## LaIrH6 (R-3m, #166), Ce incorporated on the La sublattice, 1/4 substitution
DFT (PBEsol) results
remark: doubtful
total magnetization of the cell: 1 Bohr magnetons
largest single-site spin moment (m_max): 0.935 Bohr magnetons

## CaLa2Ag6 (P6/mmm, #191)
r2SCAN meta-GGA results
D(E) averaged from about 0.4 eV below to about 0.4 eV above EF: 0.647 states/eV per atom

## PdAuSb2 (P-3m1, #164), (10-10) face, 14.7 Å thick layer
WC results
remark: doubtful: it includes the strain energy of another functional's geometry
surface energy γ: 0.66 J/m²

## LiCrGe2O6 (C2/c)
BEEF-vdW results
largest single-site spin moment (m_max): 2.784 Bohr magnetons
observed: LiCrGe2O6 (P21/c): ordered moment = 2.33 μB (for Cr)

## 2H-MoSSe (P63mc), sheet, 1 layer
DFT-LDA results
remark: doubtful: it includes the strain energy of another functional's geometry
ΔEf: -0.86 eV per atom

## Ni3P (Cmcm, #63), (001) face, 13.1 Å thick layer
HSE06 hybrid DFT results
D(E) averaged from about 0.2 eV below to about 0.2 eV above EF: 0.371 states/eV per atom

## W3Mo2Ge2Si8 (C2/m, #12)
HSE06 hybrid DFT results
D(E) averaged from about 0.4 eV below to about 0.4 eV above EF: 0.072 states/eV per atom

## NaMnBi (P4/nmm), neutral H interstitial, 24-atom cell
DFT (PBEsol) results
largest atomic shift in the host crystal: 0.183 Å